Computed values

α-diplatinum silicide, +0.5% uniaxial strain along [001]
functional: PBE
remark: without LO-TO splitting
maximum zone-center phonon frequency (no LO-TO splitting): 321 cm^-1

strontium sulfite (P21/m, No. 11)
functional: PBEsol
remark: without LO-TO splitting
maximum zone-center phonon frequency (no LO-TO splitting): 941 cm^-1

ordered W0.5Mo0.5Ru3 (P-6m2, No. 187)
functional: PET-OMAD-S (machine-learned potential)
remark: without LO-TO splitting
maximum zone-center phonon frequency (no LO-TO splitting): 254 cm^-1

hafnium platinum nickel silicide Hf2PtNiSi2 (P21/m, No. 11)
functional: MACE-MPA-0 (machine-learned potential)
remark: without LO-TO splitting
maximum zone-center phonon frequency (no LO-TO splitting): 353 cm^-1

intermetallic TaMo (Cmmm, No. 65), +0.75% biaxial strain in the (100) plane
functional: PET-OMat-S (machine-learned potential)
remark: without LO-TO splitting
maximum zone-center phonon frequency (no LO-TO splitting): 202 cm^-1

CdZnO2 (P3m1), +1% biaxial strain in the (0001) plane
functional: PBEsol
remark: without LO-TO splitting
maximum zone-center phonon frequency (no LO-TO splitting): 525 cm^-1

lead hafnium zirconium oxide Pb3HfZr2O9 (P3m1, No. 156)
functional: PBEsol
remark: without LO-TO splitting
maximum zone-center phonon frequency (no LO-TO splitting): 783 cm^-1

LaBa2AsO6 (Fm-3m, No. 225)
functional: PBEsol
remark: without LO-TO splitting
maximum zone-center phonon frequency (no LO-TO splitting): 724 cm^-1

cubic cadmium sulphide (F-43m, No. 216), +1.5% uniaxial strain along [111]
functional: PET-OMat-S (machine-learned potential)
remark: without LO-TO splitting
maximum zone-center phonon frequency (no LO-TO splitting): 215 cm^-1
experiment: CdS (F-43m): highest zone-centre phonon = 246 cm⁻¹ (film, 4.1 nm, 100 K, in situ resonant Raman)

tantalum barium selenide TaBaSe2 (P-6m2, No. 187)
functional: PBEsol
remark: without LO-TO splitting
maximum zone-center phonon frequency (no LO-TO splitting): 261 cm^-1

In8Te2Se3S3 (P3m1)
functional: PET-OMat-S+D3(BJ) (machine-learned potential)
remark: without LO-TO splitting
maximum zone-center phonon frequency (no LO-TO splitting): 253 cm^-1

Rb4GaNbF12 (P-3m1)
functional: PBEsol
remark: without LO-TO splitting
maximum zone-center phonon frequency (no LO-TO splitting): 656 cm^-1

Al3PAs2 (P3m1)
functional: PET-OMat-S (machine-learned potential)
remark: without LO-TO splitting
maximum zone-center phonon frequency (no LO-TO splitting): 441 cm^-1

SnTi2O6 (C222)
functional: PBEsol
remark: without LO-TO splitting
maximum zone-center phonon frequency (no LO-TO splitting): 956 cm^-1

Ti2ZnN2 (P4mm)
functional: PET-OMAD-S (machine-learned potential)
remark: without LO-TO splitting
maximum zone-center phonon frequency (no LO-TO splitting): 655 cm^-1

Ta2NbN3 (P-6)
functional: PET-OMAD-S (machine-learned potential)
remark: without LO-TO splitting
maximum zone-center phonon frequency (no LO-TO splitting): 698 cm^-1

GaAlNSb (R3m)
functional: LDA
remark: without LO-TO splitting
maximum zone-center phonon frequency (no LO-TO splitting): 617 cm^-1

Li2CuNbO4 (P-6m2)
functional: MACE-MPA-0 (machine-learned potential)
remark: without LO-TO splitting
maximum zone-center phonon frequency (no LO-TO splitting): 670 cm^-1

B2 BePd (Pm-3m)
functional: PBE
remark: without LO-TO splitting
maximum zone-center phonon frequency (no LO-TO splitting): 360 cm^-1

PtSSe, two-dimensional structure, -0.8% biaxial strain in its plane
functional: rev-vdW-DF2
remark: without LO-TO splitting
maximum zone-center phonon frequency (no LO-TO splitting): 320 cm^-1

alpha-PbO2-type SnO2 (Pbcn)
functional: PBE
remark: without LO-TO splitting
maximum zone-center phonon frequency (no LO-TO splitting): 687 cm^-1
experiment: SnO2 (rutile, P42/mnm): highest zone-centre phonon = 776 cm⁻¹ (B2g Raman)

rutile titania
functional: GFN1-xTB (tight binding)
remark: without LO-TO splitting
maximum zone-center phonon frequency (no LO-TO splitting): 668 cm^-1
experiment: highest zone-centre phonon = 826 cm⁻¹ (rutile, B2g, highest Raman-active mode)

ordered In0.5Ga0.5Sb (P3m1, No. 156)
functional: r²SCAN
remark: without LO-TO splitting
maximum zone-center phonon frequency (no LO-TO splitting): 207 cm^-1

Zr2CSe MAX phase
functional: SevenNet-0 (machine-learned potential)
remark: without LO-TO splitting
maximum zone-center phonon frequency (no LO-TO splitting): 415 cm^-1

hexagonal zinc sulphide, +1.2% shear strain between [11-20] and [1-100]
functional: PET-OMat-S (machine-learned potential)
remark: without LO-TO splitting
maximum zone-center phonon frequency (no LO-TO splitting): 323 cm^-1
experiment: unstrained ZnS (F-43m): highest zone-centre phonon = 277 cm⁻¹ (Raman scattering at room temperature)

zinc manganese oxide Zn6MnO8 (Fm-3m, No. 225)
functional: PET-OMat-S (machine-learned potential)
remark: without LO-TO splitting
maximum zone-center phonon frequency (no LO-TO splitting): 538 cm^-1

ordered Ga0.5Al0.5Sb (P3m1, No. 156), -3% biaxial strain in the (11-20) plane
functional: LDA
remark: without LO-TO splitting
maximum zone-center phonon frequency (no LO-TO splitting): 344 cm^-1

W2BSi (P-6m2, No. 187)
functional: PET-MAD-S 1.6 (machine-learned potential)
remark: without LO-TO splitting
maximum zone-center phonon frequency (no LO-TO splitting): 697 cm^-1

Al3BAs4 (P-43m, No. 215)
functional: PBE
remark: without LO-TO splitting
maximum zone-center phonon frequency (no LO-TO splitting): 509 cm^-1

tantalum molybdenum nitride TaMoN2 (P3m1, No. 156)
functional: PET-OMat-S (machine-learned potential)
remark: without LO-TO splitting
maximum zone-center phonon frequency (no LO-TO splitting): 650 cm^-1

cobalt nickel tin sulfide Co2NiSn2S2 (C2/m, No. 12)
functional: PBE
remark: without LO-TO splitting
maximum zone-center phonon frequency (no LO-TO splitting): 388 cm^-1

strontium zirconium nitride SrZrN2 (R-3m, No. 166)
functional: BLYP
remark: without LO-TO splitting
maximum zone-center phonon frequency (no LO-TO splitting): 568 cm^-1